Calculated properties

The (100) face of intermetallic NiFe (C2/m) (d$_{slab}$ = 4.1 Å) was studied in r2SCAN, where its magnetic moment per atom equals 1.84 μ_B/atom. Within PBEsol, Mg$_2$MnB$_6$ (magnesium manganese boride) (C2/m) is found to have a magnetic moment per atom of 0.26 μ_B/atom. Hf$_2$CrN$_3$ (hafnium chromium nitride) (P$\bar{3}$m1) was studied in RPBE, where its magnetic moment per atom equals 0.34 μ_B/atom. The (100) surface of Ni3Fe (I4/mmm) (5.3 Å film) was studied in PBE, where its magnetic moment per atom equals 1.26 μ_B/atom. Within PBEsol, the (010) face of CrNb$_2$CN$_2$ (Imm2) (d$_{slab}$ = 6.5 Å) is found to have a magnetic moment per atom of 0.35 μ_B/atom. Within PBEsol, the (110) face of L10 NiPt (P4/mmm) (d$_{slab}$ = 7.6 Å) is found to have a magnetic moment per atom of 0.50 μ_B/atom. Within PBEsol, the (10$\bar{1}$0) face of CrF$_3$ (chromic fluoride) (R$\bar{3}$c) (d$_{slab}$ = 5.7 Å) is found to have a magnetic moment per atom of 0.75 μ_B/atom. Within LDA, the (010) face of orthorhombic iron tetraboride (d$_{slab}$ = 7.9 Å) is found to have a magnetic moment per atom of 0.04 μ_B/atom. ordered Hf$_{0.25}$Zr$_{0.75}$Mn$_2$ (P3m1) was studied in PBEsol, where its magnetic moment per atom equals 0.31 μ_B/atom. The (001) face of intermetallic CoNi$_4$ (C2/m) (d$_{slab}$ = 10.5 Å) was studied in r2SCAN, where its magnetic moment per atom equals 0.95 μ_B/atom. The (001) face of fcc cobalt metal (d$_{slab}$ = 19.0 Å) was studied in WC, where its magnetic moment per atom equals 1.66 μ_B/atom. Fe$_2$AlB$_2$ (iron aluminum boride) (Cmmm) was studied in PBEsol, where its magnetic moment per atom equals 0.47 μ_B/atom. As measured, it has a saturation moment per atom of 0.5 μB (orthorhombic AlFe2B2 type, powder, SQUID magnetometry). Within RPBE, a (110)-oriented film of InN (indium mononitride) (≈8 Å thick, In → Ti substitution at the outermost In sites) is found to have a magnetic moment per atom of 0.10 μ_B/atom. A 2D sheet of rhombohedral chromic chloride (2-layer) was studied in r2SCAN, where its magnetic moment per atom equals 0.75 μ_B/atom. Within PBE, the (001) face of intermetallic Pt$_2$Ni$_3$ (C2/m) (d$_{slab}$ = 4.2 Å) is found to have a magnetic moment per atom of 0.68 μ_B/atom. intermetallic Co$_4$Ni$_3$Cu$_5$ (Pmm2) was studied in r2SCAN, where its magnetic moment per atom equals 0.76 μ_B/atom. FeGaF5 (C2/m) was studied in LDA, where its magnetic moment per atom equals 0.57 μ_B/atom. Within PBEsol, a (110)-oriented film of ScVSi$_4$ (scandium vanadium silicide) (ca. 8 Å thick, in the ordered crystal's own setting, outermost Sc sites occupied by La) (remark: doubtful: the cells may differ in a second way, such as a distortion that only some of them made, so their differences needn't come from the stated change) is found to have a magnetic moment per atom of 0.12 μ_B/atom. The (001) face of bcc elemental iron (d$_{slab}$ = 4.3 Å) was studied in PBE, where its magnetic moment per atom equals 2.84 μ_B/atom. The (010) face of intermetallic Fe$_2$Co (Fmmm) (d$_{slab}$ = 7.9 Å) was studied in PBEsol, where its magnetic moment per atom equals 2.32 μ_B/atom. The (010) face of intermetallic CoPtNi (Imm2) (d$_{slab}$ = 9.1 Å) was studied in PBE, where its magnetic moment per atom equals 1.03 μ_B/atom. Within r2SCAN+rVV10, a 2D sheet of MnBi$_2$Se$_2$Te$_2$ (R3m) (2-layer) is found to have a magnetic moment per atom of 0.71 μ_B/atom. Within PBEsol, BaMn$_2$Sb$_2$ (barium manganese antimonide) (I4/mmm) (remark: not the ground state) is found to have a magnetic moment per atom of 1.39 μ_B/atom. CaMnSi (P4/nmm) was studied in RPBE, where its magnetic moment per atom equals 0.69 μ_B/atom. The (001) face of β-manganese monoboride (d$_{slab}$ = 4.1 Å) was studied in PBE (remark: doubtful), where its magnetic moment per atom equals 0.49 μ_B/atom. intermetallic CoNiCu$_2$ (Pmmm) was studied in PBEsol, where its magnetic moment per atom equals 0.51 μ_B/atom. Within PBE, the (100) face of MnP (manganese monophosphide) (Pnma) (d$_{slab}$ = 5.1 Å) is found to have a magnetic moment per atom of 1.16 μ_B/atom. Within vdW-DF-cx, Ba2SrCdFe2O6 (C2/m) is found to have a magnetic moment per atom of 0.55 μ_B/atom. Within PBEsol, HfMn2 (P63/mmc) is found to have a magnetic moment per atom of 0.22 μ_B/atom. Within vdW-DF2, the (110) surface of B2 NiMn (Pm-3m) (8.1 Å film) is found to have a magnetic moment per atom of 2.15 μ_B/atom. Within LDA, a 2D sheet of CuFeCl$_4$ (copper iron chloride) (C2/m) (1-layer-thick film) is found to have a magnetic moment per atom of 0.83 μ_B/atom. MnCdV$_2$O$_7$ (manganese cadmium vanadium oxide) (C2) was studied in r2SCAN+rVV10, where its magnetic moment per atom equals 0.45 μ_B/atom.